{"formula": "Pt5Ni3Si8", "sg": "Pm", "case": "neutral Si vacancy (site 7 of 8), 32-atom cell", "xc": "HSE06", "electronic density of states near the Fermi level (within about 0.4 eV) [states/eV per atom]": 0.202}
{"formula": "tetragonal AlPdMg4", "sg": "I422", "xc": "HSE06", "computed energy band gap [eV]": 0.00}
{"formula": "cubic IrGe2", "sg": "Fm-3m", "case": "(110)-oriented surface, t_film = 16.7 Å", "xc": "LDA", "remark": "doubtful: it includes the strain energy of another functional's geometry", "surface energy γ [J/m^2]": 1.32}
{"formula": "trigonal InGeTe3", "sg": "P-31m", "xc": "LDA", "E_form [eV atom⁻¹]": -0.15}
{"formula": "orthorhombic WTiB2", "sg": "Pmc2_1", "case": "(010)-oriented surface, t_film = 9.0 Å", "xc": "PBEsol", "work function Φ [eV]": 4.56}
{"formula": "orthorhombic RuMo2V3", "sg": "Cmmm", "case": "(010)-oriented surface, t_film = 6.4 Å", "xc": "r2SCAN", "electronic density of states near the Fermi level (within about 0.2 eV) [states/eV per atom]": 0.988}
{"formula": "tetragonal Np3ThO4Se4", "sg": "I4mm", "xc": "PBEsol", "volumetric mass density [g/cm^3]": 10.61, "average nearest-neighbor distance [Å]": 2.531, "a [Å]": 5.467, "c-axis lattice parameter [Å]": 13.85, "average distance d_avg from Np to the 4 nearest atoms [Å]": 2.293, "average distance d_avg from Th to the 4 nearest atoms [Å]": 2.380}
{"formula": "NiCu5Al4", "sg": "Cm", "case": "(010) surface, 8.1 Å film", "xc": "N12", "electronic density of states near the Fermi level (within about 0.2 eV) [states/eV per atom]": 0.407}
{"formula": "monoclinic Pb3MgS3Se", "sg": "Cm", "case": "(010)-oriented surface, t_film = 8.2 Å", "xc": "HISS", "computed smallest direct gap [eV]": 2.452}
{"formula": "TaAlB", "sg": "Cmcm", "case": "(100) surface, 9.9 Å film", "xc": "r2SCAN", "work function Φ [eV]": 4.50}
{"formula": "tetragonal Pt9CrSc2", "sg": "P4/mmm", "case": "neutral B_{i} center, vs. pure elements, 24 atoms/cell", "xc": "r2SCAN", "formation energy E_f [eV]": -0.45}
{"formula": "monoclinic VTi2Hf2Se10", "sg": "C2/m", "xc": "HSE06+D3(BJ)", "computed energy band gap [eV]": 0.00}
{"formula": "rhombohedral GaZn2CuSe4", "sg": "R3m", "xc": "BEEF-vdW", "electronic density of states near the Fermi level (within about 0.4 eV) [states/eV per atom]": 0.215}
{"formula": "tetragonal Ga4InP2As3", "sg": "I-4m2", "xc": "HISS", "computed energy band gap [eV]": 1.82}
{"formula": "rhombohedral CdPbNa2Cl6", "sg": "R3", "case": "Mg_{Na} center (site 1 of 2), substituted fraction x = 1/8", "xc": "HSE06", "computed largest energy gap near the Fermi level [eV]": 4.368, "computed HOMO-LUMO energy gap ΔEHL [eV]": 0.000}
{"formula": "Sr3Al2SnGe", "sg": "Imm2", "case": "(100) surface, 8.7 Å film", "xc": "r2SCAN+D3(BJ)-ATM", "work function Φ [eV]": 3.32}
{"formula": "orthorhombic PdIrSi2", "sg": "Pmc2_1", "xc": "HSE06", "remark": "doubtful: it includes the strain energy of another functional's geometry", "E_form [eV atom⁻¹]": -0.79}
{"formula": "Co8N", "sg": "Fm-3m", "case": "(111) surface, 8.2 Å film", "xc": "MACE-MPA-0 (machine-learned potential)", "surface energy γ [J/m^2]": 2.38}
{"formula": "cubic TiZrBa2O6", "sg": "Fm-3m", "case": "neutral Zr_{Ti} center, periodic cell with 40 atoms", "measured": "undoped TiZrBa2O6 (alloy, Pm-3m): band gap 3.3 eV (diffuse reflectance)", "xc": "DD-RSH-CAM", "computed largest energy gap near the Fermi level [eV]": 5.097, "computed HOMO-LUMO energy gap ΔEHL [eV]": 5.097}
{"formula": "Sn3PdBa", "case": "(100) thin film, slab thickness of about 10 Å", "xc": "r2SCAN", "remark": "doubtful", "electronic density of states near the Fermi level (within about 0.2 eV) [states/eV per atom]": 0.407}
{"formula": "hexagonal Pd3Pt3Ti2", "sg": "P6_3/mmc", "case": "neutral V_{Pt} center, periodic cell with 48 atoms", "xc": "r2SCAN", "avg. 1NN radial relaxation around the defect (+ outward, − inward) [Å]": -0.054, "greatest distance moved by any host atom [Å]": 0.094}
{"formula": "orthorhombic Si2CGe", "sg": "Pmc2_1", "xc": "LDA", "electronic density of states near the Fermi level (within about 0.4 eV) [states/eV per atom]": 0.096}
{"formula": "tetragonal EuC2 (europium dicarbide)", "sg": "I4/mmm", "case": "neutral O_{i} center, periodic cell with 24 atoms", "xc": "PBEsol", "electronic density of states near the Fermi level (within about 0.4 eV) [states/eV per atom]": 2.100, "spin polarization near the Fermi level [%]": 93.41, "M_tot per cell [Bohr magnetons]": 54.01, "largest atomic spin magnetic moment [Bohr magnetons]": 6.505}
{"formula": "Ti6Ni7Al16", "sg": "Fm-3m", "case": "Zn substituting for Al (12-fold site), 1 in 16", "xc": "BEEF-vdW", "electronic density of states near the Fermi level (within about 0.4 eV) [states/eV per atom]": 0.450}
{"formula": "Ba2FeNbO6", "sg": "Fm-3m", "case": "Sn substituting for Nb, 1 in 4", "xc": "r2SCAN", "remark": "not the ground state", "M_tot per cell [Bohr magnetons]": 19, "largest atomic spin magnetic moment [Bohr magnetons]": 4.118}
{"formula": "SnZr3", "case": "(001) thin film, roughly 10 Å in thickness, outermost Sn sites occupied by Ge", "xc": "PBEsol", "electronic density of states near the Fermi level (within about 0.2 eV) [states/eV per atom]": 1.280}
{"formula": "rhombohedral NbTi2Zr2N5", "sg": "R3m", "case": "neutral Nb_{Ti} center (site 2 of 2), vs. pure elements, 40 atoms/cell", "xc": "r2SCAN+SOC", "remark": "doubtful: the cells may differ in a second way, such as a distortion that only some of them made, so their differences needn't come from the stated change", "formation energy E_f [eV]": 1.29}
{"formula": "rhombohedral Ga2B5P6Sb", "sg": "R3m", "case": "neutral Sb_{Ga} center (3-fold site), vs. pure elements, 42 atoms/cell", "xc": "r2SCAN+D3(BJ)-ATM", "formation energy E_f [eV]": 3.33}
{"formula": "orthorhombic Mo5NbTi", "sg": "Fmm2", "xc": "PBEsol", "K0 [GPa]": 231}
{"formula": "monoclinic CoNa2F2Cl2", "sg": "C2/m", "xc": "PBEsol+DMFT", "largest paramagnetic-state d-shell local moment at long times [Bohr magnetons]": 2.897, "largest instantaneous d-shell magnetic moment [Bohr magnetons]": 2.916}
{"formula": "cubic InCu6O8Cl", "sg": "Fm-3m", "case": "neutral B_{i} center, periodic cell with 32 atoms", "xc": "LDA+U", "electronic density of states near the Fermi level (within about 0.4 eV) [states/eV per atom]": 0.407}
{"formula": "ZnSe (zinc selenide)", "case": "Ni_{Zn} center, 6.25% Ni-doped", "measured": "undoped ZnSe (F-43m): band gap 2.8 eV (0 K)", "xc": "HSE06", "remark": "doubtful: the cells may be in different spin or electronic states, so their differences needn't come from the stated change", "computed largest energy gap near the Fermi level [eV]": 0.879, "computed HOMO-LUMO energy gap ΔEHL [eV]": 0.879, "largest atomic spin magnetic moment [Bohr magnetons]": 1.469}